Calculated properties

compound, space group, system, functional, remark, result, observed
ordered Sc0.75In0.25N(11-20) surface, "R-3m, #166", film thickness 6.4 Å, GGA-PBE, -, ionization potential 3.7 eV, -
LaZn3PbSi, P63/mmc, -, PET-OMat-S (machine-learned potential), -, formation energy 0.0 eV per atom, -
Al5GaAs3P3, "Pmm2, #25", -, GFN1-xTB (tight binding), -, volume 22 Å³ per atom, -
YAlO3, R-3c, "(11-20) surface, 7.9 Å film", GGA-PBEsol, -, surface energy 1.4 J/m², -
ordered Ba0.5Sr0.5TiO3, "R3m, #160", -, GGA-PBE, doubtful: the cell and its end members may not have kept one structure, energy of mixing from BaTiO3 and SrTiO3 in the R3m structure 9.363 meV/atom, -
sinoite (disilicon dinitride oxide), -, "(0 1 0) facet, film thickness 11.0 Å", HSE06@PBE, -, calculated band gap 4.6 eV, -
TaNbW2Se8, Pmm2, -, r2SCAN+D3(BJ), -, lattice constant a 3.372 Å; lattice constant b 12.95 Å; lattice constant c 5.858 Å; density 8.267 g/cm³; mean distance to the nearest neighbour 2.556 Å; mean distance from Se to its 3 nearest neighbours 2.562 Å, -
ordered K1.5Na1.5BS3, "P-1, #2", "substitutional Sb on the S site (SbS) (site 2 of 3), 1-in-12 replacement", LDA, -, calculated widest gap near the Fermi level 1.154 eV; calculated gap between filled and empty levels 0.292 eV, -
ordered In0.5Ga0.5Te, "P6_3mc, #186", "sheet, N = 3 layers", r2SCAN+D3(BJ)-ATM, -, cleavage energy 0.2 J/m², -
ordered AlP0.25As0.5Sb0.25, "Pmm2, #25", -, HSE06@PBE, -, calculated widest gap near the Fermi level 1.290 eV; calculated gap between filled and empty levels 1.290 eV, -
1T-platinum diselenide, "P-3m1, #164", "sheet, N = 4 layers", rev-vdW-DF2, doubtful, density of states within about 0.2 eV of the Fermi level 0.166 states/eV per atom, -
Hg2PI, "R3m, #160", -, vdW-DF-cx, -, shear modulus (Hill average) 6.59 GPa; Young's modulus (Hill average) 18.57 GPa; elastic constant C33 48.05 GPa; elastic constant C44 1.37 GPa, -
C16 CuAl2, -, -, EAM (force field), -, volume 15 Å³ per atom, volume = 14.96 Å³/atom (diffraction)
PtNiAl3, P3m1, "(11-20) surface, 6.2 Å film", r2SCAN+rVV10, -, work function 4.8 eV, -
ordered Ga0.2Al0.8P0.2As0.8, "R3m, #160", "neutral As vacancy (VAs) (site 3 of 4), 40-atom supercell", GGA-PBE, -, mean outward shift of the defect site's first shell of neighbours -0.220 Å; largest shift of a host atom 0.455 Å, -
CoNiSi4, R-3m, "Sn substituting for Si (10-fold site), 1 in 16", GGA-PBE, doubtful: it includes the strain energy of another functional's geometry, substitution energy 2.0 eV, -
rhombohedral antimony selenide, -, "neutral Se vacancy (VSe) (6-fold site), 35-atom supercell", r2SCAN+rVV10, -, largest spin moment on one atom 0.000 μB, -
Si2CN4(1 0 0) surface, "Aea2, #41", film thickness 11.0 Å, GGA-PBEsol, -, mean distance to the nearest neighbour 1.486 Å; distance between the film's outermost nuclei 9.533 Å; shortest distance between two atoms 1.199 Å, -
BiSbTe3, "C2/m, #12", -, TPSS, -, density of states within about 0.4 eV of the Fermi level 0.218 states/eV per atom, -
CuMnAl2(1 1 0) surface, "P4/mmm, #123", film thickness 5.9 Å, r²SCAN, -, density of states within about 0.2 eV of the Fermi level 0.475 states/eV per atom; spin polarisation near the Fermi level -52.03 %; largest spin moment on one atom 3.409 μB, -
SnRbCsF6(11-20) surface, "P3m1, #156", film thickness 6.2 Å, revPBE, doubtful: it includes the strain energy of another functional's geometry, surface energy 0.3 J/m², -
tantalum carbide, -, "(110) film, approx. thickness 8 Å, Nb instead of the outermost Ta", GGA-PBE, -, work function 3.9 eV, -
Ge3Si3P4As2, "Cm, #8", "sheet, N = 2 layers", LDA, doubtful, electron affinity 4.2 eV, -
GeSi2N4, "P2_1/m, #11", -, GGA-PBEsol, -, volume 11 Å³ per atom, -